First-principles data

Compound  Space group  Case  Theory  Mean atomic volume [Å^3/atom]  lab value
chalcopyrite CuBS2  -  -  r²SCAN  14  -
Zr2Lu3YP6  Amm2  -  HSE06  20  -
CdHg4Se2Te3  Imm2  -  PET-OMat-S (machine-learned potential)  34  -
ZrOSe  P4/nmm  -  rev-vdW-DF2  15  -
body-centered cubic Li  -  uniaxially strained by -2.4% along [001]  r²SCAN  21  unstrained Li (Im-3m): volume 21.05 Å³/atom (20 K, diffraction)
Al2In4AsPSb4  C2  at 3 gigapascals  HSE06  29  -
SnCuBaGe2  I4mm  -  HSE06  23  -
ramsdellite-type TiO2  -  under biaxial strain of -1.2% in the (100) plane  GFN1-xTB (tight binding)  10  unstrained TiO2 (Pnma): volume 11.43 Å³/atom (diffraction)